Calculated properties

GGA-PBEsol predicts that BaCa3Sn8 (space group R32) has a volume of 32.5 Å³ per atom.

rMS-RPBEl predicts that FeMn3B2 (space group Fmm2) (ε_biax = -1% in the (001) plane) has a volume of 8.4 Å³ per atom.

PET-OMAD-S (machine-learned potential) gives NaCl-type cesium bromide a volume of 46.4 Å³ per atom.

SOGGA gives In2Te (space group C2/m) (ε_biax = -3% in the (001) plane) a volume of 27.7 Å³ per atom.

optPBE-vdW predicts that CaAu2Si2 (space group I4/mmm) has a volume of 19.5 Å³ per atom. Measurements on CaAu2Si2 (I4/mmm) find a volume of 18.70 Å³/atom (diffraction).

HSE06 predicts that YAuSi (space group P6_3mc) has a volume of 20.3 Å³ per atom. As measured, it has a volume of 20.03 Å³/atom (diffraction).

PET-OMAD-S (machine-learned potential) predicts that silicon diselenide (space group I-42d) (external pressure of 3 GPa) has a volume of 22.5 Å³ per atom. Experiment gives SiSe2 (Ibam) at ambient pressure a volume of 28.25 Å³/atom (diffraction).

SCAN+rVV10 gives SrRuNiO6 (space group P312) a volume of 12.8 Å³ per atom.

r2SCAN+rVV10+SOC gives KSc2NbO6 (space group C2/m) a volume of 12.4 Å³ per atom.

LDA predicts that K3ClBr2 (space group P-3m1) (external pressure of 0.5 GPa) has a volume of 30.3 Å³ per atom.

GFN1-xTB (tight binding) predicts that In2Al3As3P2 (space group R3m) has a volume of 23.2 Å³ per atom.

AM05 predicts that Th3P4-type zirconium(IV) nitride (ε_biax = +0.5% in the (110) plane) has a volume of 10.8 Å³ per atom. Measurements on unstrained Zr3N4 (I-43d) find a volume of 10.94 Å³/atom (diffraction).